Crystal, Space group, Case, Theory, Remark, Result, experiment
Zr2GeSiS2, "P-4m2, tetragonal", +0.8% biaxial strain parallel to (001), PET-OMat-S (machine-learned potential), without LO-TO splitting, highest zone-center phonon 307 cm-1, -
ZrSnSe4, P2/m, -, PBE+D3(BJ), -, density 5.781 g/cm³; mean distance to the nearest neighbour 2.698 Å; lattice constant a 5.972 Å; lattice constant b 3.773 Å; lattice constant c 6.708 Å; β of the conventional cell 92.19 °, -
CoPtNi2Si4, "Pm, monoclinic", -, WC, -, density of states within about 0.2 eV of the Fermi level 0.281 states/eV per atom, -
KCr3Si2O9, "Cmcm, orthorhombic", -, r2SCAN, -, largest spin moment on one atom 2.830 μB, -
Al2NAs, "P3m1, trigonal", same cell size and shape as Al2NP, r²SCAN+D3(BJ), -, mean distance to the nearest neighbour 2.074 Å; mean distance from the As site to its first shell of neighbours 2.327 Å, -
Cd2AsI, "P3m1, trigonal", sheared by +4.5% between the [0001] and [1-100] axes, revPBE+D3, -, energy relative to the unstrained cell -0.097 meV/atom; shear stress -0.049 GPa, -
rock-salt tantalum(IV) carbide, "Fm-3m, cubic", -, LDA (VWN), -, density of states within about 0.2 eV of the Fermi level 0.324 states/eV per atom; mean Fermi velocity 9.339 10⁵ m/s, -
Cd4HgS5, "Imm2, orthorhombic", +3% biaxial strain parallel to (001), Stillinger-Weber (force field), -, "energy relative to the unstrained cell 14.77 meV/atom; mean in-plane stress, positive in tension 3.054 GPa", -
In2Ga2SSe3, P3m1, -1% biaxial strain in the (0001) plane, PBE+D3(BJ), -, "energy relative to the unstrained cell 1.512 meV/atom; mean in-plane stress, positive in tension -0.953 GPa", -
PtPd2NiGe4, Pm, "+1% biaxial strain in the (001) plane, other dimensions held", PET-OMat-S (machine-learned potential), -, "energy relative to the unstrained cell 2.813 meV/atom; mean in-plane stress, positive in tension 2.745 GPa", -
HfZrN2I2, -, sheet, HSE06@PBE, doubtful, ionization potential 5.38 eV, -
Pb2ZrTiO6, I4mm, -, HSE06, -, calculated band gap 3.64 eV, -
LiAg, P3m1, "+3% uniaxial strain along [11-20], other dimensions held", WC, -, "density of states within about 0.2 eV of the Fermi level 0.333 states/eV per atom; mean Fermi velocity 9.653 10⁵ m/s; uniaxial stress, positive in tension 1.715 GPa", -
NaLaAu4O8, "I-4, tetragonal", -, MACE-MPA-0+D3(BJ) (machine-learned potential), -, formation energy -1.12 eV/atom, -
AlCu2InO4, P-3m1, -, PBEsol, doubtful, hole mass (harmonic mean over directions) 3.193 m_e, -
MnCoPd3Ni3, "P-4m2, tetragonal", [001] axis strained uniaxially by +2%, MS2, -, density of states within about 0.2 eV of the Fermi level 0.525 states/eV per atom; spin polarisation near the Fermi level -42.80 %; largest spin moment on one atom 3.925 μB, -
LuInGa2O6, P-3m1, -2% biaxial strain in the (0001) plane, PET-OMat-S (machine-learned potential), -, lowest optical phonon at the zone centre (negative if imaginary) 74.78 cm⁻¹, -
GaP (gallium monophosphide), "P63/mmc, hexagonal", -, optB88-vdW, -, volume 25.3 Å³/atom, GaP (F-43m): volume 20.24 Å³/atom (diffraction)
MoTaC2, "P-3m1, trigonal", -, PBEsol, -, formation energy -0.12 eV/atom, -
In2GaP2Sb, "I4mm, tetragonal", -, LDA, -, formation energy 0.09 eV/atom, -
AlGaAs2, "P-4m2, tetragonal", +1.6% biaxial strain parallel to (001), PBEsol, -, lowest optical phonon at the zone centre (negative if imaginary) 58.60 cm⁻¹, -
SiGe, "Cm, monoclinic", -1.6% biaxial strain parallel to (001), HSE06@PBE, -, calculated smallest direct gap 1.191 eV, -
CdInAlO4, "Imma, orthorhombic", sheared by +1.12% between the [001] and [100] axes, PBE, -, energy relative to the unstrained cell 0.421 meV/atom; shear stress 0.877 GPa, -
In2PAs, "P-4m2, tetragonal", -, PBE, -, bulk modulus 54 GPa, -